| Compound | Symmetry | System | Theory | Calculated bandgap energy [eV] | experiment |
|---|---|---|---|---|---|
| WTaGe₂Si₂ | P4/mmm, No. 123 | - | optB88-vdW | 0.00 | - |
| AgCuPt intermetallic | F4̄3m, No. 216 | - | DFT (PBEsol) | 0.00 | - |
| half-Heusler ScPdSb | - | - | DFT (r2SCAN) | 0.34 | band gap 0.23 eV |
| dihafnium silicide | I4/mcm, No. 140 | on the lattice of Hf2Ga | DFT (PBEsol) | 0.00 | - |